First-principles data

PbTe [P63/mmc] | PET-OMAD-S (machine-learned potential) | atomic volume: 34 Å^3/atom; vs expt.: PbTe (Fm-3m): volume 33.73 Å³/atom (diffraction)
PtPdSe2S2 [Pc] | GLLB-SC | electron effective mass m*: 0.47 mₑ
orthorhombic HfTa2NbC4 (hafnium tantalum niobium carbide) [No. 65] | PBE | bulk modulus B0: 299 GPa
tetragonal BaCo2As2 (barium cobalt arsenide) [No. 139], (101) facet, 11.1 Å film | PW91 | electronic density of states near the Fermi level (within about 0.2 eV): 0.810 states/eV per atom | near-EF spin polarization: -22.29 % | maximum site-projected spin moment: 0.570 μB
tetragonal BaSrZr2O6 (barium strontium zirconium oxide) [No. 121], Hf_Zr, 1 in 8 | r²SCAN | a: 5.847 Å | unit-cell parameter c: 8.400 Å | ⟨dNN⟩ (dopant site, 6-fold coordination): 2.089 Å | relative change in mean atomic volume: -0.204 %
orthorhombic SnGeHf2O8 [No. 35] | PBE | a: 6.735 Å | unit-cell parameter b: 6.744 Å | unit-cell parameter c: 6.341 Å
hexagonal GaS (gallium sulfide) [No. 186], two-dimensional structure, 1 layer | MACE-MPA-0+D3(BJ) (machine-learned potential) | energy of cleavage: 0.3 J m⁻²
orthorhombic WMo intermetallic [No. 40] | PET-OMat-S (machine-learned potential) | formation enthalpy: 0.1 eV/atom
orthorhombic GaAlP2 (gallium aluminum phosphide) [No. 26], (010) facet, 20.2 Å film | PBE+D3 | E_vac − E_VBM: 5.3 eV
trigonal Cu4Cl3Br [No. 156], Se_Cl (site 3 of 3), 1 in 12 | PET-MAD-S 1.6 (machine-learned potential) | substitutional energy: 0.7 eV
Sc3Al [P63/mmc] | r2SCAN+rVV10 | electronic density of states near the Fermi level (within about 0.2 eV): 1.450 states/eV per atom
tetragonal MgZnO2 (magnesium zinc oxide) [No. 115], neutral V_Mg, 32-atom cell | PBEsol | mean outward relaxation of the nearest neighbours around the defect: 0.206 Å | maximum displacement of a host atom from its unrelaxed position: 0.212 Å
CuPt-ordered GaAlAs2 [R3m], (11-20) surface, 8.0 Å film | PBE (remark: doubtful: it includes the strain energy of another functional's geometry) | E_surf: 0.7 J m⁻²
orthorhombic Ni2GeNb(100) surface [No. 59], 8.0 Å film | PBE | E_surf: 1.9 J m⁻²
2H-WS2, neutral O_i, 24-atom cell, S-rich | rev-vdW-DF2 | formation energy E_f: -0.1 eV
TiGeO4 [P-421m], (001) surface, 5.9 Å film | PBE | electron affinity (EA): 4.9 eV